First-principles data

We ran PBEsol on Cu6ZnO8 [Fm-3m] and found that its volume is 12.2 Å³/atom.

When a (11-20) slab of trigonal Cd2ZnS2Te [P3m1, no. 156] (film thickness 10.4 Å) is calculated with r2SCAN, the electron affinity is 3.99 eV.

When trirutile WV2O6 is calculated with r2SCAN+rVV10, the density of states within about 0.4 eV of the Fermi level is 0.375 states/eV per atom, the spin polarisation near the Fermi level is 99.06 % and the largest spin moment on one atom is 1.550 μB. In the lab, WV2O6 (P42/mnm) shows an ordered moment of 0.9 μB (for V, neutron powder diffraction).

When the (11-20) surface of TaWN2 [P3m1] (4.5 Å film) is calculated with HSE06 (remark: doubtful: it includes the strain energy of another functional's geometry), the surface energy is 1.29 J/m2.

When a neutral V(Au) center in tetragonal Sr2Au [I4/mcm, no. 140] (cell size N_atoms = 24) is calculated with HSE06, the density of states within about 0.4 eV of the Fermi level is 0.661 states/eV per atom.

We ran LDA on a Nb(Np) center in monoclinic NpSi2 [C2/c, no. 15] (site fraction 1/8) and found that its density of states within about 0.4 eV of the Fermi level is 1.696 states/eV per atom, its spin polarisation near the Fermi level is 9.50 %, its net spin moment of the cell is 3.759 μB and its largest spin moment on one atom is 3.242 μB.

When orthorhombic Pd2Ni3GeSi3 [Amm2, no. 38] is calculated with LAK (remark: doubtful: it includes the strain energy of another functional's geometry), the energy of formation is -0.21 eV/atom.

We ran LDA on a (001) slab of monoclinic TiMnO4 [P2/c, no. 13] (film thickness 7.3 Å) (remark: not the ground state) and found that its net moment is 0.50 μB/atom.

We ran DD-RSH-CAM on an Ir(Si) center in ringwoodite (Mg2SiO4) (site fraction 1/4) (remark: doubtful) and found that its theoretical widest gap near the Fermi level is 4.305 eV. Experiment gives undoped Mg2SiO4 (forsterite, Pnma) a band gap of 8.4 eV (single crystal).

We ran r2SCAN on Zn substituting for Ga in TiPt2Ga [Pmmn] (1 in 8) and found that its substitution energy is 0.00 eV.

When tetragonal V4MoPt5 [P4/mmm, no. 123] is calculated with PBEsol, the volume is 14.0 Å³/atom.

When the (100) surface of orthorhombic CaVO3 [Pnma] (5.3 Å film) is calculated with PBEsol, the work function is 2.81 eV.

When trigonal Zr3Pt2AuAl3 [P31m, no. 157] is calculated with HISS, the density of states within about 0.4 eV of the Fermi level is 0.364 states/eV per atom.

When monoclinic In2B2Sb3As [Cm, no. 8] is calculated with r2SCAN+rVV10, the lattice constant a is 6.953 Å, the lattice constant b is 4.018 Å, the lattice constant c is 13.90 Å, the density is 5.911 g/cm³, the mean distance to the nearest neighbour is 2.362 Å and the mean distance from In to its 4 nearest neighbours is 2.682 Å.

We ran HSE06 on a (100) slab of tetragonal BaPd2Ag4 [I4/mmm, no. 139] (film thickness 10.5 Å) and found that its theoretical band gap is 0.00 eV.

We ran r2SCAN on a Cl(O) center in rhombohedral TlSbO3 [R-3, no. 148] (site fraction 1/18) and found that its net spin moment of the cell is 1 μB and its largest spin moment on one atom is 0.158 μB.

When a neutral Ru vacancy in Ru2IrSi3 [P4/mmm] (24-atom cell, from the pure elements) is calculated with PET-MAD-S 1.6 (machine-learned potential), the defect formation energy is 1.97 eV.

We ran HSE06 on hexagonal CaY2Cu6 [P6/mmm, no. 191] and found that its theoretical band gap is 0.00 eV.

When a W(Nb) center (site 2 of 2) in triclinic NbS3 (site fraction 1/8) is calculated with HSE06+D3(BJ), the theoretical widest gap near the Fermi level is 0.417 eV and the theoretical gap between filled and empty levels is 0.000 eV. In experiments on undoped NbS3 (P-1), the band gap is 1.0 eV (photoconduction edge).

We ran LDA on monoclinic PtCoNi2B4 [Pm, no. 6] and found that its density of states within about 0.4 eV of the Fermi level is 0.463 states/eV per atom.

We ran r2SCAN on orthorhombic Cu2TaNb3Sb6 [Fmm2, no. 42] and found that its mean distance from Ta to its 9 nearest neighbours is 2.879 Å.

We ran PBEsol on a neutral V(Rh) center (next to 2 Mo and 10 Rh) in cubic MoRh7 [Fm-3m, no. 225] (32-atom simulation cell, Mo-rich chemical potentials) and found that its defect formation energy is 2.25 eV.

When a Ga(Al) center (site 2 of 4) in monoclinic ScHf3Al8 [Cm, no. 8] (site fraction 1/24) is calculated with PBEsol, the density of states within about 0.4 eV of the Fermi level is 0.369 states/eV per atom.

We ran HSE06 on an O(N) center in tetragonal SrLaRh2N2 [P-4m2, no. 115] (site fraction 1/8) and found that its density of states within about 0.4 eV of the Fermi level is 0.328 states/eV per atom.

We ran HSE06 on a Ca(Sc) center in trigonal Sc2C [P-3m1, no. 164] (site fraction 1/18) and found that its substitution energy is 1.47 eV.

We ran MS0 on the (100) surface of AuAg2 [Immm] (7.1 Å film) and found that its work function is 4.47 eV.

We ran HSEsol on a (010) slab of monoclinic wolframite-type CuWO4 (film thickness 11.0 Å) (remark: not the ground state) and found that its theoretical band gap is 2.66 eV. Measurements on CuWO4 (phase not stated) find a band gap of 2.3 eV (approximate, n-type).

We ran SOGGA on a (100) slab of tetragonal VPd5Au2 [I4/mmm, no. 139] (film thickness 9.8 Å) (remark: doubtful: it includes the strain energy of another functional's geometry) and found that its surface energy is 1.95 J/m2.

We ran MACE-MPA-0 (machine-learned potential) on a neutral Ni(Ag) center in tetragonal Ni3AgAl4 [P4/mmm, no. 123] (32-atom cell, μ_i = μ_i(pure element)) and found that its defect formation energy is -0.56 eV.

We ran PBEsol on a C(Se) center (site 1 of 2) in rhombohedral Pd3CuSe6 [R3, no. 146] (site fraction 1/24) and found that its density of states within about 0.4 eV of the Fermi level is 0.477 states/eV per atom.

When a (100) slab of orthorhombic Zr2IrPtSi2 [Pmn21, no. 31] (film thickness 3.9 Å) is calculated with optB88-vdW, the theoretical band gap is 0.00 eV.

When a neutral V(Ca) center (16-fold site) in monoclinic Ca3Pd7Ag2 [C2/m, no. 12] (cell size N_atoms = 36) is calculated with AM05, the density of states within about 0.4 eV of the Fermi level is 0.490 states/eV per atom.